{"formula": "LaTiFe₄Si₄", "sg": "#12", "xc": "SevenNet-0 (machine-learned potential)", "energy of formation [eV per atom]": -0.58}
{"formula": "MgCd₅S₆", "sg": "#156", "xc": "BLYP+D3", "calculated smallest direct gap [eV]": 1.461}
{"formula": "PdPt₅GeSi₅", "sg": "#6", "xc": "AM05", "remark": "doubtful: it includes the strain energy of another functional's geometry", "energy of formation [eV per atom]": -0.63}
{"formula": "ZrGeO₄ (zirconium germanate)", "sg": "#115", "xc": "DFT (PBEsol)", "remark": "doubtful: it includes the strain energy of another functional's geometry", "energy of formation [eV per atom]": -2.38}
{"formula": "InGa₂B₂P₅", "sg": "#119", "case": "-1% biaxial strain in the (001) plane", "xc": "DFT (PBEsol)", "volume [Å³ per atom]": 17.0}
{"formula": "PtFe", "sg": "#221", "case": "on the lattice of CoFe", "xc": "MACE-MPA-0 (machine-learned potential)", "remark": "without LO-TO splitting", "top optical phonon [cm⁻¹]": 293}
{"formula": "Mo₃SnS₄Se₄", "sg": "#25", "xc": "GFN1-xTB (tight binding)", "remark": "doubtful: it relaxed to a cell whose proportions differ from the given one's by over 8%", "bulk modulus [GPa]": 50}
{"formula": "ordered W₀.₅Mo₀.₅SeTe", "sg": "#187", "case": "+0.75% uniaxial strain along [1-100]", "xc": "HSE06@PBE", "calculated band gap [eV]": 1.13}
{"formula": "Ni2Pt2GeSi3", "sg": "Pm", "case": "+1.6% uniaxial strain along [010], other dimensions held", "xc": "DFT (PBE)", "mean distance to the nearest neighbour [Å]": 2.386, "shortest distance from Si to its first shell of neighbours [Å]": 2.361, "longest distance from Si to its first shell of neighbours [Å]": 2.882}
{"formula": "Pb2F2ClBr", "sg": "P4mm", "case": "+3% uniaxial strain along [100], other dimensions held", "xc": "HSE06 hybrid DFT", "calculated smallest direct gap [eV]": 4.041}
{"formula": "CrB-type CaSi", "sg": "Cmcm", "xc": "DFT (PBE)", "density of states within about 0.2 eV of the Fermi level [states/eV per atom]": 0.458}
{"formula": "LaYAl₂S₆", "sg": "#155", "case": "+2.4% biaxial strain in the (0001) plane, other dimensions held", "xc": "DFT (PBE)", "calculated smallest direct gap [eV]": 1.329}
{"formula": "CdTiBi₂", "sg": "#160", "xc": "LAK", "remark": "doubtful: it includes the strain energy of another functional's geometry", "energy of formation [eV per atom]": 0.35}
{"formula": "GaAl4P5", "sg": "I-4m2", "case": "+1% biaxial strain in the (001) plane", "xc": "DFT (PBE)", "remark": "without LO-TO splitting", "top optical phonon [cm⁻¹]": 459}
{"formula": "glaserite-type K₁.₅Na₀.₅CrO₄", "xc": "DFT (PBE)", "remark": "doubtful: it includes the strain energy of another functional's geometry", "energy of formation [eV per atom]": -2.00}
{"formula": "matlockite (PbFCl)", "sg": "P4/nmm", "case": "at 6 GPa", "experiment": "PbFCl (P4/nmm) at ambient pressure: band gap = 5.2 eV (single crystal, reflection spectroscopy)", "xc": "DFT (PBE)", "calculated smallest direct gap [eV]": 3.572}